Compound	Symmetry	Case	measured	Theory	Remark	Result
Al4N3P	Pm	+1.5% (001) biaxial strain	-	PET-MAD-S 1.6 (machine-learned potential)	-	V/N 12.7 Å^3/atom
BaPdZnAs2	C2/m	+2.4% (001) biaxial strain	-	PBE	-	longest As–neighbour distance in the first coordination sphere 2.677 angstrom; out-of-plane strain normal to (001) -1.404 %
InAlO3	R3	-	-	PBE	-	V/N 11.2 Å^3/atom
PbTi2SnO6	P4/mmm	-	-	MACE-MPA-0 (machine-learned potential)	without LO-TO splitting	maximum zone-center phonon frequency (no LO-TO splitting) 714 cm-1
AlB2P3	Cmcm	at 8 GPa	-	rev-vdW-DF2	-	V/N 13.0 Å^3/atom
MgAl2H8	-	sheet, +0.5% biaxial strain in its plane	-	PET-OMAD-S (machine-learned potential)	-	ΔE vs. the undeformed cell 0.140 meV per atom; mean normal membrane stress (tension positive) 0.206 N/m
LiSbSe2	-	freestanding sheet, biaxial in-plane strain ε = +1%	-	HSE06+D3(BJ)	doubtful: the step to a band edge, which was taken from another method's bands, may not hold here	ionization energy 4.76 eV
SnGe2O6	C222	-	-	rigid-ion Morse (force field)	-	V/N 19.2 Å^3/atom
In2Si2O7	C2/m	at 5 GPa	In2Si2O7 (C2/m) at ambient pressure: volume = 11.89 Å³/atom (300 K, diffraction)	PBEsol	-	V/N 11.8 Å^3/atom
FePt	R-3m	-	FePt (P4/mmm): formation enthalpy = -46 kJ/mol (high-temperature direct synthesis calorimetry)	PET-OMat-S (machine-learned potential)	-	ΔEf -0.13 eV per atom
Hg2Zn2S3Se	P3m1	-	-	r2SCAN	-	unit-cell parameter a 4.034 angstrom; unit-cell parameter c 13.37 angstrom; crystallographic density Dx 6.231 g cm⁻³; nearest-neighbor distance averaged over all atoms 2.441 angstrom
YScGa4Al2N8	I-4m2	-	-	PBE	-	ΔEf -0.84 eV per atom
Mn6PtNi	P4/mmm	-	-	PBE	-	net magnetic moment μ 0.30 μB per atom
Zr3Ge3N8	P-6	-	-	HSE06@PBE	-	calculated direct band gap 2.777 eV
KBr	Fm-3m	in the KCl lattice	unstrained KBr (NaCl structure, Fm-3m): static permittivity = 4.78	PBEsol	-	static εr 4.4
hcp La	-	+2% (0001) biaxial strain	-	r2SCAN	-	mean Fermi velocity ⟨vF⟩ 4.437 10⁵ m/s
Pt2Pd2GeSi3	Pm	at 5 GPa	-	r2SCAN	-	N(E) within ~0.2 eV of EF 0.230 states/eV per atom
Sr2Mn2ZnBi3	I4mm	-	-	PBEsol	-	density of states at the Fermi energy 0.628 states/eV per atom; electron spin polarization in an energy window around EF -20.12 %; maximum spin magnetic moment on a single atom 3.473 μB
gamma-Si3N4	Fd-3m	-0.75% biaxial strain in the (001) plane	-	PBEsol	-	ΔE vs. the undeformed cell 1.757 meV per atom; average in-plane stress (tensile positive) -4.555 GPa
Co3Pt2Mn	P4/mmm	-	-	PBEsol	doubtful	N(E) within ~0.2 eV of EF 1.149 states/eV per atom
Mo2AsP	P-6m2	-	-	PBEsol	-	ΔEf -0.52 eV per atom
FeZrN2Cl	F222	-	-	PBEsol	-	V/N 14.7 Å^3/atom
Si2GeO6	C222	-	-	HSE06	-	calculated direct band gap 6.609 eV
SrPbZr2O6	Pmm2	-	-	TPSS	doubtful: it includes the strain energy of another functional's geometry	ΔEf -2.94 eV per atom